Computed values

With LDA, we obtain for the (010) facet of Ti2NiAs in P21/m (5.4 Å film) a workfunction of 3.76 eV.
Calculations on the (100) facet of Rb2RuCl4Br2 in I4/mmm (3.6 Å film) with HSE yield an ionization potential of 6.97 eV.
Calculations on the (110) surface of Nb2CrRuN2 in P4mm (8.5 Å film) with r²SCAN yield an average DOS within approximately ±0.2 eV of the Fermi level of 0.715 states/eV per atom.
With GGA-PBEsol, we obtain for C at the O position in Ba2ScZrO6 in Fm-3m (1 in 18) (remark: doubtful: the cell isn't fully relaxed) a substitutional energy of 3.13 eV.
With r²SCAN, we obtain for Ti at the Ta position in trirutile Ta2VO6 (1 in 8) (remark: not the ground state) a substitutional energy of -1.03 eV.
Calculations on YHf2N3 in Immm with BEEF-vdW yield an average DOS within approximately ±0.4 eV of the Fermi level of 0.252 states/eV per atom.
With WC, we obtain for a neutral Cs vacancy (8-fold site) in Cs4SrSn3Se9 in R3 (34-atom cell) a total spin moment per cell of 0.998 μB and a largest local magnetic moment (spin contribution) of 0.209 μB.
Calculations on a neutral Sr vacancy in BaSrMg4 in F-43m (24-atom cell, from the pure elements) with HSE (remark: doubtful: it includes the strain energy of another functional's geometry) yield a formation energy E_f of 1.56 eV.
With r²SCAN, we obtain for Cu4Ni2SiGeO10 in Cm a largest local magnetic moment (spin contribution) of 1.695 μB and an energy relative to the composition-weighted average of Cu2NiSiO5 and Cu2NiGeO5 in their C2/m forms of 1.513 meV per atom.
With SG4, we obtain for Pb at the Ag position in SrLa2Ag2Al7 in C2/m (1 in 6) an average DOS within approximately ±0.4 eV of the Fermi level of 0.395 states/eV per atom.
With GGA-PBEsol, we obtain for RbInS2 in R-3m an atomic volume of 24.8 Å3/atom. Measurements on RbInS2 (C2/c) find a volume of 29.33 Å³/atom (diffraction).
With r²SCAN, we obtain for Se substituting for S in AgCuS in Cmcm (1 in 8) a substitutional energy of 0.27 eV.
Calculations on a neutral native Mg interstitial in MgCdS2 in P3m1 (32-atom cell) with HSE yield a maximum displacement of a host atom from its unrelaxed position of 1.814 Å.
With vdW-DF2, we obtain for an atomically thin sheet of In2Ga2Se3Te in Pm (1 layer) (remark: doubtful) an electron affinity χ of 5.39 eV.
With HSE, we obtain for a neutral Pd vacancy (site 1 of 5) in TiPd14Sn in P4/mmm (32-atom cell, from the pure elements) (remark: doubtful: it includes the strain energy of another functional's geometry) a formation energy E_f of 1.65 eV.
Calculations on an atomically thin sheet of InGaTe2 in P-3m1 (1 layer) with MS-B86bl yield a calculated direct gap Eg,dir of 1.533 eV.
Calculations on a neutral In vacancy in HfNbIn in I4mm (27-atom cell, from the pure elements) with r²SCAN yield a formation energy E_f of 2.26 eV.
With GGA-PBEsol, we obtain for S substituting for N (site 2 of 4) in MgAl6HfN8 in C2/m (1 in 16) a substitutional energy of 3.55 eV.
Calculations on Ta2CrFe2Ru in C2/m with GGA-PBEsol yield a Fe–neighbour distance averaged over the 12 closest atoms of 2.629 Å and a Ru–neighbour distance averaged over the 12 closest atoms of 2.633 Å.
Calculations on an atomically thin sheet of MnCoNiSe3 in P21/m (2 layers) with SOGGA (remark: doubtful) yield an average DOS within approximately ±0.2 eV of the Fermi level of 0.693 states/eV per atom, a near-EF spin polarization of 25.62 % and a largest local magnetic moment (spin contribution) of 3.104 μB.
With HSE, we obtain for orthorhombic perovskite SrMoO3 in Imma an average DOS within approximately ±0.4 eV of the Fermi level of 0.273 states/eV per atom.
With r2SCAN+SOC, we obtain for Pb at the Mg position (12-fold site) in anticotunnite Mg2Si (1 in 16) (remark: doubtful: it includes the strain energy of another functional's geometry) a substitutional energy of 1.48 eV.
With GGA-PBEsol, we obtain for a neutral Pt vacancy (next to 4 Ni and 8 Pt) in CrPt6Ni in P4/mmm (32-atom cell) (remark: doubtful) an average DOS within approximately ±0.4 eV of the Fermi level of 1.340 states/eV per atom, a near-EF spin polarization of 31.56 % and a largest local magnetic moment (spin contribution) of 2.444 μB.
With HSEsol, we obtain for Ni at the Mn position in MnRh2Ga in Fm-3m (25% Ni) an average DOS within approximately ±0.4 eV of the Fermi level of 0.206 states/eV per atom, a near-EF spin polarization of 17.11 %, a total spin moment per cell of 16.17 μB and a largest local magnetic moment (spin contribution) of 4.123 μB.